We ran HSE06 hybrid DFT on BaYb2NiO5 (Immm) (uniaxially strained by +1.5% along [001], zero transverse strain) and found that its nearest-neighbor distance averaged over all atoms is 2.192 Å, its shortest Ni nearest-neighbour distance is 1.864 Å and its maximum first-shell Ni–neighbour separation r_max is 1.864 Å. We ran DFT (PBEsol) on CuAu-ordered GaP0.5As0.5 ((001)-plane biaxial strain: +1%) and found that its strain energy is 1.554 meV atom⁻¹ and its average in-plane normal stress (+ tensile, − compressive) is 1.237 GPa. We ran r2SCAN meta-GGA on NbCr4Al3 (P4/mmm) and found that its lowest zone-center optical phonon frequency (negative if imaginary) is 118.1 cm^-1. When CaRh3Sn2 (P6/mmm) is calculated with r²SCAN+SOC (remark: doubtful), the electronic DOS in a window of about ±0.2 eV centered on the Fermi energy is 0.363 states/eV per atom. When MgCd2SeTe2 (Immm) is calculated with DFT-LDA (remark: doubtful: it includes the strain energy of another functional's geometry), the formation energy from the elements is -0.50 eV/atom. We ran r2SCAN meta-GGA on K2NaTiOF5 (I4mm) and found that its formation energy from the elements is -3.33 eV/atom. When MnRu2Sb (Fm-3m) is calculated with DFT (PBEsol), the D_calc is 10.76 g/cm^3, the nearest-neighbor distance averaged over all atoms is 2.668 Å, the lattice parameter along the a axis is 6.161 Å and the mean bond length between the Ru site and its 12 nearest neighbours is 2.805 Å. In the lab, MnRu2Sb (Fm-3m) shows a = 6.2 Å (powder). We ran GFN1-xTB (tight binding) on Ru8Si (I4/mmm) and found that its mean atomic volume is 14.2 Å3/atom. We ran DFT (PBEsol) on MgVRh2 (Fm-3m) and found that its C12 is 181.7 GPa, its C44 is 76.07 GPa, its largest atomic spin magnetic moment is 0.458 μB, its Poisson's ratio (Voigt–Reuss–Hill average) is 0.402, its speed of sound (longitudinal, polycrystalline) is 5.378 km s⁻¹ and its transverse elastic wave velocity in the polycrystal is 2.175 km s⁻¹. We ran DFT (PBEsol) on YInOSe2 (P4/nmm) and found that its mean atomic volume is 20.7 Å3/atom. When YFe2O6 (P-31m) is calculated with HSE06 hybrid DFT, the calculated electronic band gap is 0.00 eV. When CsNaGeF6 (P312) is calculated with MN15-L, the CBM effective mass is 1.01 m0. We ran PBEsol+DMFT on Ti2Fe2Ir2SnAl (P-4m2) (-3% uniaxial strain along [110], other dimensions held) and found that its calculated electronic band gap is 0.00 eV. We ran DFT (PBEsol) on Mg4La2AuAg (Amm2) (Amm2 order with 67% unlike pairs) and found that its mean atomic volume is 24.2 Å3/atom. When InTi4NiSe8 (F-43m) (on the lattice of InCr4NiSe8) is calculated with r2SCAN meta-GGA (remark: doubtful), the electronic DOS in a window of about ±0.4 eV centered on the Fermi energy is 0.515 states/eV per atom, the electron spin polarization in an energy window around E_F is 79.07 % and the largest atomic spin magnetic moment is 0.734 μB. When Mg3ZnSe3Te (Pmm2) is calculated with DFT (PBEsol), the Hill-averaged shear modulus G_H is 16.53 GPa, the Young's modulus (Voigt–Reuss–Hill average) is 44.51 GPa, the Poisson's ratio (Voigt–Reuss–Hill average) is 0.346, the speed of sound (longitudinal, polycrystalline) is 4.240 km s⁻¹ and the transverse elastic wave velocity in the polycrystal is 2.058 km s⁻¹. When L12 USn3 is calculated with PBEsol+SOC (remark: not the ground state), the calculated electronic band gap is 0.00 eV. In the lab, it shows a band gap of 0 eV (a metal, no gap). When C16H4Cl4N4 (P-1) (at 2 GPa) is calculated with rVV10, the CBM effective mass is 1.64 m0. When CaIrO3 (P6322) ((0001)-plane biaxial strain: +1.5%) is calculated with DFT-LDA, the mean atomic volume is 13.2 Å3/atom. In the lab, unstrained CaIrO3 (Cmcm) shows a volume of 11.34 Å³/atom (298 K, diffraction). When Cu3Si2GeP6 (C2) is calculated with SevenNet-l3i5 (machine-learned potential), the lowest zone-center optical phonon frequency (negative if imaginary) is 68.82 cm^-1. We ran SevenNet-0 (machine-learned potential) on HfIrAu (Cmcm) (remark: without LO-TO splitting) and found that its highest phonon wavenumber at q = 0 (without LO–TO splitting) is 147 cm^-1. When Fe3Al (I4/mmm) is calculated with OFR2, the net magnetic moment μ is 1.49 μB per atom. As measured, Fe3Al (Fm-3m) has a saturation moment per atom of 1.3 μB. We ran PET-MAD-S 1.6 (machine-learned potential) on RaBi2O6 (P-31m) and found that its C44 is 38.56 GPa, its Poisson's ratio (Voigt–Reuss–Hill average) is 0.268, its speed of sound (longitudinal, polycrystalline) is 3.939 km s⁻¹, its transverse elastic wave velocity in the polycrystal is 2.219 km s⁻¹ and its elastic Debye temperature θ_D is 281.6 K. We ran PET-OMAD-S (machine-learned potential) on NiAs-type MgTe and found that its mean atomic volume is 25.7 Å3/atom. In the lab, MgTe (P63mc) shows a volume of 32.42 Å³/atom (diffraction).